Simulation summary

Formula; Space group; System; observed; Functional; Remark; Result
Cr2B; I4/mcm; +2% biaxial strain in the (001) plane; -; LDA; -; density of states within about 0.2 eV of the Fermi energy 0.979 states/eV per atom
RuIn3; P42/mnm; -1.5% biaxial strain in the (110) plane; -; HSE06; -; cell volume per atom 21.9 Å³/atom
alpha-titanium; -; +6.75% shear strain between [0001] and [11-20]; unstrained Ti (P63/mmc): band gap = 0 eV (a metal, no gap); HSE06; -; computed E_gap 0.00 eV
theta-aluminum oxide; -; +2.25% shear strain between [100] and [010]; -; PET-OMAD-S (machine-learned potential); -; "ΔE vs. the undeformed cell 1.788 meV per atom; shear stress σ_s 2.725 GPa"
VZn3; P63/mmc; -; VZn3 (Pm-3m): volume = 14.24 Å³/atom (diffraction); PBEsol; -; cell volume per atom 13.5 Å³/atom
BaIrSiO6; P312; +6.75% shear strain between [0001] and [11-20]; -; v2-sregTM; -; magnetic moment 0.30 Bohr magnetons per atom
Rb2PbTe2; Ibam; -; -; HSE06; -; "lattice constant a 8.481 Å; lattice parameter b 14.71 Å; unit cell dimension c 7.663 Å; ρ_calc 4.401 g/cc; nearest-neighbor distance averaged over all atoms 3.356 Å"
Si2H2Cl4; P21/c; -; -; r2SCAN; -; computed minimum direct band gap 5.034 eV
MgPd4Au4; I4/mmm; -; -; PET-OMat-S (machine-learned potential); -; "G_Hill 41.89 GPa; polycrystalline Young's modulus (Hill) 114.1 GPa; elastic stiffness c11 210.1 GPa; elastic stiffness c12 87.71 GPa; elastic stiffness c13 118.2 GPa; elastic stiffness c33 167.4 GPa"
Ca3Fe2O6; R-3c; -; -; MACE-MPA-0 (machine-learned potential); -; "elastic stiffness c44 47.17 GPa; ν_VRH 0.275; polycrystalline longitudinal sound velocity 7.038 km s⁻¹; transverse wave speed c_T in a polycrystalline solid 3.921 km s⁻¹; Debye temperature Θ_D from the average sound velocity 563.6 K"
AgCdPS4; I-4; -; -; TPSS; -; orientationally averaged effective hole mass (harmonic average) 0.804 m0
Na2SnSeTe; P21/m; -; -; PBEsol; -; optical transition energy (median) 3.068 eV
PtZn2Ga; P63/mmc; -; -; PBEsol; -; enthalpy of formation -0.42 eV per atom
Cs3Rb3Bi2; P3m1; -1.6% biaxial strain in the (0001) plane; -; PET-OMAD-S (machine-learned potential); -; cell volume per atom 51.2 Å³/atom
MnRu2PtNi4; P4/mmm; -; -; mBEEF; doubtful: it includes the strain energy of another functional's geometry; enthalpy of formation 0.05 eV per atom
U2PN2; P-3m1; -; -; SevenNet-0 (machine-learned potential); -; enthalpy of formation -1.43 eV per atom
wurtzite-stannite MgCu2SiSe4; -; +1.5% biaxial strain in the (010) plane; -; r2SCAN; -; "orientationally averaged effective hole mass (harmonic average) 0.514 m0; ΔE vs. the undeformed cell 3.219 meV per atom; average in-plane stress (σ_xx + σ_yy)/2 (tensile > 0) 1.644 GPa"
Ru3Pd3Al5Sn; Cmm2; -; -; r2SCAN; -; "lattice constant a 4.359 Å; lattice parameter b 13.09 Å; unit cell dimension c 6.000 Å; ρ_calc 8.501 g/cc; nearest-neighbor distance averaged over all atoms 2.587 Å; minimum first-shell distance around Al 2.546 Å"
Pb3Hg3S2Se4; Cm; -; -; mBJ; -; orientationally averaged effective hole mass (harmonic average) 0.640 m0
NiPt; Amm2; -0.5% uniaxial strain along [001]; -; CHGNet 0.3.0 (machine-learned potential); -; "ΔE vs. the undeformed cell 0.104 meV per atom; longitudinal stress in uniaxial tension (+) or compression (−) -0.499 GPa"
InGa3N3Sb; Cm; +2.4% biaxial strain in the (001) plane, other dimensions held; -; AM05; doubtful; "density of states within about 0.2 eV of the Fermi energy 0.139 states/eV per atom; ΔE vs. the undeformed cell 8.177 meV per atom"
Zr3Hf2TiGe2P; Amm2; Amm2 order with 33% unlike pairs; -; MACE-MPA-0 (machine-learned potential); -; E − E(Amm2 order, 67% unlike pairs) 5.462 meV per atom
calcium-ferrite-type CaGa2O4; Pnma; -; -; GW (G0W0 from PBE); -; computed minimum direct band gap 5.103 eV
TaV2Si6; C222; at 7.5 GPa; -; MACE-MPA-0 (machine-learned potential); -; cell volume per atom 12.9 Å³/atom
C11H6ClO3P; P-1; -; -; r2SCAN+D3(BJ); -; min. optical phonon freq. at Γ (imag. as negative) 34.20 cm-1
RhRu6; R-3m; -; -; SG4; -; density of states within about 0.2 eV of the Fermi energy 1.046 states/eV per atom
TaNb2MoS8; P-6m2; +1.5% uniaxial strain along [1-100]; -; r2SCAN+D3(BJ); -; cell volume per atom 19.2 Å³/atom
Co6GaAl5; Cmmm; -0.5% biaxial strain in the (001) plane; -; SevenNet-0 (machine-learned potential); -; "ΔE vs. the undeformed cell 0.339 meV per atom; average in-plane stress (σ_xx + σ_yy)/2 (tensile > 0) -0.909 GPa"
AgZnNbO4; C2; C2 order; -; PBEsol+U; doubtful: it includes the strain energy of another functional's geometry; E − E(I-4 ordering) -5.324 meV per atom
Cu2HgZrS2Te2; C2; -; -; HSE06; -; computed E_gap 1.00 eV
VAu; P21/m; -; -; HSE06; doubtful: it includes the strain energy of another functional's geometry; enthalpy of formation 0.01 eV per atom
GeSi3; P-4m2; -; -; HSE06; doubtful: it includes the strain energy of another functional's geometry; enthalpy of formation 0.01 eV per atom